DFT results

* tetragonal BaCu<sub>2</sub>GaGe in P4/nmm, tetragonal: r²SCAN mean Bader charge (Ba) 1.22 e, mean Bader charge (Cu) -0.29 e, mean Bader charge (Ga) -0.09 e, mean Bader charge (Ge) -0.55 e
* cubic MnNiRuGa in F-43m, cubic: r²SCAN net moment 1.0 μB/atom
* tetragonal Li2LaPrO2Te2 in P4mm: r²SCAN shifted to the HSE06 gap (remark: 4f levels left out) onset of direct absorption at 1 per μm 3.50 eV, calculated onset above band gap 0.74 eV, onset of direct absorption at 10 per μm 3.95 eV, direct absorption at 589 nm 0.00 per μm, efficiency of an ideal solar cell 0.5 μm thick by direct absorption 1.1 %
* Ti2Ta6V in C2/m: r²SCAN states at Fermi level with spin-orbit coupling 1.35 per eV per atom, cohesive energy with spin-orbit coupling 6.51 eV/atom
* monoclinic HfV<sub>2</sub>Se<sub>6</sub> in C2/m, monoclinic: r²SCAN+rVV10 site moments (V) 1.28 μB
* tetragonal CaRh<sub>2</sub>As<sub>2</sub> in P4/nmm, tetragonal: r²SCAN states at the Fermi level 0.52 per eV per atom
* tetragonal Ag<sub>8</sub>As in I4/mmm, tetragonal: r²SCAN absorption of a small sphere in water (400 to 700 nm) 22 μm²/μm³, absorption of a small sphere in water (700 to 1350 nm) 2.9 μm²/μm³
* tetragonal CrRh<sub>4</sub>CuGa<sub>2</sub> in P4/mmm, tetragonal: r²SCAN elastic constant (C11) 356 GPa, elastic constant (C12) 104 GPa, elastic constant (C13) 183 GPa, elastic constant (C33) 276 GPa, elastic constant (C44) 127 GPa, elastic constant (C66) 51.1 GPa
* tetragonal NaAgF<sub>4</sub> in I4/mcm, tetragonal: r²SCAN distance to the next valence band 0.07 eV
* monoclinic ordered RbI<sub>0.2</sub>Cl<sub>0.8</sub> in C2/m, monoclinic: r²SCAN+rVV10 mean Bader basin volume (Rb) 29.3 Å³, mean Bader basin volume (I) 59.0 Å³, mean Bader basin volume (Cl) 40.8 Å³
* trigonal KNaWCl<sub>6</sub> in P-31c, trigonal: r²SCAN+U+rVV10 mean electron mass 3.10 m_e
* tetragonal MgAg<sub>3</sub>Al<sub>2</sub> in P4/mmm, tetragonal: r²SCAN reflectance (450 nm) 74 %, reflectance (550 nm) 69 %, reflectance (633 nm) 71 %, reflectance (650 nm) 71 %
* Sc2MgIn3 in Cmmm: r²SCAN elastic constant (C44) 49.0 GPa, elastic constant (C55) 58.4 GPa, elastic constant (C66) 42.5 GPa
* rhombohedral CuInS<sub>2</sub> in R3m, rhombohedral: HSE06 calculated least direct gap 1.19 eV, calculated band gap with spin-orbit coupling 1.07 eV; vs experiment: CuInS2 (I-42d): band gap 1.53 eV (bulk); CuInS2 (chalcopyrite, I-42d): band gap 1.53 eV (single crystal, 300 K, spectroscopic ellipsometry)
* Mg2ZnGa in P4/mmm: r²SCAN plasma frequency 8.97 eV, rms Fermi velocity 13.0 ×10⁵ m/s, resistivity times mean free path 8.31 ×10⁻¹⁶ Ω m², lowest plasma frequency 8.83 eV, highest plasma frequency 9.25 eV, resistivity times mean free path along best axis 7.71 ×10⁻¹⁶ Ω m²
* tetragonal V<sub>4</sub>FeRu in P4/mmm, tetragonal: r²SCAN mean Bader basin volume (V) 11.3 Å³, mean Bader basin volume (Fe) 14.8 Å³, mean Bader basin volume (Ru) 18.1 Å³
* C15H16O2 in P21: r²SCAN+rVV10 hole mass (along b) 8.4 m_e, hole mass (at 3° from c) 21 m_e
* monoclinic LaAg<sub>2</sub>IrO<sub>6</sub> in P2<sub>1</sub>/c, monoclinic: r²SCAN states at the Fermi level 0.40 per eV per atom
* Mg2PdGa3 in Pmm2: r²SCAN resistivity times mean free path along worst axis 17.2 ×10⁻¹⁶ Ω m²
* tetragonal ordered KNaTe<sub>0.5</sub>S<sub>0.5</sub> in P4mm, tetragonal: r²SCAN+rVV10 calculated least direct gap with spin-orbit coupling 2.30 eV
* V4Cr2Ga3N3 in C2/c: r²SCAN states at the Fermi level per eV per atom of its element (V 3d) 1.25, states at the Fermi level per eV per atom of its element (Cr 3d) 0.59, states at the Fermi level per eV per atom of its element (Ga 4s) 0.030, states at the Fermi level per eV per atom of its element (Ga 4p) 0.13, states at the Fermi level per eV per atom of its element (N 2p) 0.089
* cubic SrY<sub>6</sub>Te<sub>8</sub> in Fm-3m, cubic: r²SCAN+rVV10 energy of formation -1.7 eV/atom
* orthorhombic TlNbV<sub>2</sub>O<sub>8</sub> in Pnma, orthorhombic: HSE06 calculated least direct gap 3.62 eV, calculated band gap with spin-orbit coupling 3.62 eV, calculated least direct gap with spin-orbit coupling 3.62 eV
* La2YScO6 in P21/c: r²SCAN shear modulus 72.8 GPa, Young's modulus 189 GPa, Poisson ratio 0.30, density 5.90 g/cm³, hydrostatic bulk modulus 155 GPa, universal anisotropy index 0.10